First-principles data

B2RuV2 in P4/mbm, #127 was studied in r²SCAN (remark: the magnetic order is undecided), where its maximum magnetic moment on an individual atom equals 0.25 μ_B, its μ_0M_s equals 0.16 T, its Fermi-level spin polarization magnitude equals 5 % and its energy by which FM order is favored over the best competing order equals 1 meV per magnetic atom.
L10 IrMn was studied in r²SCAN, where its maximum magnetic moment on an individual atom equals 3.43 μ_B, its μ_0M_s equals 0.00 T, its Fermi-level spin polarization magnitude equals 0.00 % and its energy by which FM order is favored over the best competing order equals -183 meV per magnetic atom.
IrMg3O6 in R3, #146 was studied in r²SCAN (remark: the magnetic order is undecided), where its maximum magnetic moment on an individual atom equals 1.14 μ_B and its μ_0M_s equals 0.00 T.
O7Sc3W in C2221, #20 was studied in r²SCAN+U, where its maximum magnetic moment on an individual atom equals 0.40 μ_B, its μ_0M_s equals 0.00 T and its energy by which FM order is favored over the best competing order equals -1 meV per magnetic atom.
Co6CuLa12 in Im-3, #204 was studied in r²SCAN (remark: the magnetic order is undecided), where its maximum magnetic moment on an individual atom equals 0.94 μ_B, its μ_0M_s equals 0.02 T, its Fermi-level spin polarization magnitude equals 3 % and its energy by which FM order is favored over the best competing order equals -18 meV per magnetic atom.
Within r²SCAN, Ge2RhY3 in Pnma, #62 (remark: the magnetic order is undecided) is found to have a maximum magnetic moment on an individual atom of 0.05 μ_B, a μ_0M_s of 0.03 T and a Fermi-level spin polarization magnitude of 47 %.
Within r²SCAN+U, O6VY3 in R-3, #148 (remark: the magnetic order is undecided) is found to have a maximum magnetic moment on an individual atom of 1.59 μ_B, a μ_0M_s of 0.17 T and an energy by which FM order is favored over the best competing order of 0.0 meV per magnetic atom.
Measurements on CrNb3S6 (P6322) find a net moment of 0.29 μB/atom (give or take 0.1, with its helix polarised by a field, at a low temperature, by magnetometry, on a single crystal). Within r²SCAN+rVV10, CrNb3S6 in P6322, #182 is found to have a maximum magnetic moment on an individual atom of 2.78 μ_B, a μ_0M_s of 0.20 T, a Fermi-level spin polarization magnitude of 89 % and an energy by which FM order is favored over the best competing order of 17 meV per magnetic atom.